Simulation summary

1. zinc orthogermanate (I-42d, tetragonal), in the Zn2SiO4 lattice: Hartree-Fock calculated direct band gap 13.22 eV; vs measured: unstrained Zn2GeO4 (R-3): band gap = 4.4 eV (powder, diffuse reflectance)
2. Pd2GeO6 (C2/m): ωB97X calculated direct band gap 7.994 eV
3. Bi1 I6 In2 Rb1 (R3, rhombohedral): TPSS calculated direct band gap 2.142 eV
4. BaLaAgS3 (Cmcm), +3% uniaxial strain along [001]: HSE06 calculated direct band gap 2.973 eV, energy difference ΔE with respect to the unstrained lattice 4.925 meV/atom, uniaxial stress (+ tensile, − compressive) 1.936 GPa
5. BaSrCdB2O6 (Cm): r²SCAN calculated direct band gap 3.876 eV
6. CdCl2 (I-42d): r²SCAN calculated direct band gap 3.690 eV; vs measured: CdCl2 (R-3m): band gap = 6.4 eV (single crystal, near-normal-incidence reflectance)
7. Hg3 S3 Te1 Zn1 (Pmn2_1, orthorhombic): HSEsol calculated direct band gap 0.780 eV, hole effective mass m_h* harmonically averaged over directions 0.209 m0
8. Li2 Rb2 Se1 Te1 (P4mm, tetragonal): PBEsol+D3(BJ) calculated direct band gap 2.529 eV
9. Bi2 O6 Ra1 (P-31m, trigonal): PBEsol calculated direct band gap 1.442 eV
10. rubidium orthovanadate (I-42m, tetragonal), in the K3VO4 lattice: PBEsol calculated direct band gap 3.659 eV
11. C3 Ga4 (R-3m, rhombohedral), (0001) in-plane biaxial strain of -1.6%: GW (G₀W₀@r2SCAN) calculated direct band gap 2.155 eV
12. rock salt aluminium nitride, +1.6% [111] uniaxial strain: PBE0 calculated direct band gap 7.706 eV; vs measured: AlN (F-43m): smallest direct gap = 5.93 eV (film, spectroscopic ellipsometry)